First-principles data

CaMg4Se5 (I4/m) was studied in DFT (r2SCAN), where its hydrogenic donor binding energy equals 17.7 meV, its effective donor Bohr radius a_D equals 21.3 Å and its static dielectric constant for point-charge screening equals 18.8.
Within r2SCAN+rVV10, the (11-1) facet of ZnSnSbP (Cc) (remark: may be polar) is found to have a surface energy γ of 0.80 J/m2.
Within DFT (r2SCAN), the (001) surface of Na3La(O2)3 (P1) (remark: may be polar) is found to have a surface energy γ of 0.64 J/m2.
Pr2SeS2 (Pnma) was studied in r2SCAN+rVV10, where its shear modulus G equals 40 GPa and its Young's modulus E equals 102 GPa.
Li8Ag24Po5 (P-3) was studied in DFT (r2SCAN) (remark: with spin-orbit coupling), where its formation energy ΔE_cp relative to the most competing phases equals 31 meV/atom.
Within r2SCAN+rVV10, AlGeAsO6 (Pc) is found to have a density of 5.63 g/cm³, a formation energy ΔE_cp relative to the most competing phases of 57 meV/atom and an atomization energy per atom of 5.18 eV per atom.
Within r2SCAN+rVV10, Rb3LuF6 (C2/c) (spin-restricted) is found to have an enthalpy of formation of -3.59 eV per atom.
PdTiF8 (C2) was studied in r2SCAN+rVV10, where its bulk modulus B_0 equals 43 GPa.
Within DFT (r2SCAN), Sc6In2N5 (P6_3/mmc) is found to have a bulk modulus B_0 of 144 GPa.
Within DFT (r2SCAN), Sr5Cu6O8 (Im-3m) is found to have a bulk modulus B_0 of 103 GPa.
The (101) facet of Fe2CoPt (P4/mmm) was studied in DFT (r2SCAN), where its work function φ equals 4.54 eV.
Within r2SCAN+rVV10, Si2C2H (P3m1) is found to have a density of 2.65 g/cm³, a formation energy ΔE_cp relative to the most competing phases of 30 meV/atom and an atomization energy per atom of 5.74 eV per atom.
Within DFT (r2SCAN), tetragonal GeO2 is found to have a density of 6.22 g/cm³, a formation energy ΔE_cp relative to the most competing phases of -472 meV/atom and an atomization energy per atom of 5.00 eV per atom. Experimentally, GeO2 (P42/mnm) has a density of 6.2777 g/cm³ (rutile, 298 K, X-ray density) and a cohesive energy of 340.9 kcal/mol (rutile).
Within DFT (r2SCAN), the (10-11) facet of Ti3Pt4C2 (R-3m) (remark: perhaps lowered by a distortion) is found to have a surface energy γ of 1.59 J/m2.
Within hybrid DFT (HSE06), Cr2O3 (R-3c) is found to have a calculated min. direct gap of 4.59 eV, a density of 5.25 g/cm³ and a formation energy ΔE_cp relative to the most competing phases of -176 meV/atom. As measured, it has a density of 5.22 g/cm³ (296 K, bulk). As measured, Cr2O3 (corundum, R-3c) has a smallest direct gap of 3.2 eV (film, 300 K, UV-Vis-IR absorption).
TlPd2O4 (I4_1/a) was studied in DFT (r2SCAN), where its volume per atom equals 12.0 Å3/atom.